Simulation summary

SnPbGe<sub>2</sub> in #160 / PET-OMat-S (machine-learned potential) (remark: without LO-TO splitting) / highest zone-center phonon 205 cm-1
PtCo3Si4 in R3 / RPBE (remark: doubtful: it includes the strain energy of another functional's geometry) / formation energy -0.42 eV/atom
In<sub>3</sub>AsSb<sub>2</sub> in #44, +0.75% uniaxial strain along [100] / MACE-MPA-0 (machine-learned potential) / energy relative to the unstrained cell 0.300 meV/atom / uniaxial stress, positive in tension 0.373 GPa
CdAlGaS<sub>4</sub> in #82, -3% biaxial strain in the (110) plane, other dimensions held / rev-vdW-DF2 / calculated band gap 2.30 eV
Ge<sub>3</sub>Si in #156 / HSE06 / calculated smallest direct gap 0.584 eV
BiPb<sub>2</sub>NbO<sub>6</sub> in #38 / LDA / calculated smallest direct gap 1.706 eV
C49 TiSi<sub>2</sub> in #63, -1.5% uniaxial strain along [010] / PET-OMat-S (machine-learned potential) / volume 14.3 Å³/atom [measured: unstrained TiSi2 (Fddd): volume = 14.14 Å³/atom (diffraction)]
Mg<sub>2</sub>AsI in #160 / PBE / electron effective mass 0.16 m_e
PbSnTe<sub>2</sub> in #166 / r2SCAN / volume 33.5 Å³/atom
Mg<sub>2</sub>CdZnS<sub>4</sub> in #8 / PBE / mean distance from the S site to its 4 nearest neighbours 2.467 Å
Rh2O3(II)-type In<sub>2</sub>O<sub>3</sub>, -1% biaxial strain in the (100) plane / PBE / lattice constant a 8.176 Å / lattice constant b 5.537 Å / lattice constant c 5.628 Å / density 7.237 g/cm³ / mean distance to the nearest neighbour 2.158 Å / shortest distance from In to its first shell of neighbours 2.152 Å [measured: In2O3 (Pbcn): a = 7.929, b = 5.482, c = 5.59 Å (powder, on the paper's own axes); unstrained In2O3 (cubic, Ia-3): density = 7040 kg/m³]
TaNb<sub>6</sub>Co<sub>6</sub>C<sub>8</sub> in #175 / PBE / volume 11.3 Å³/atom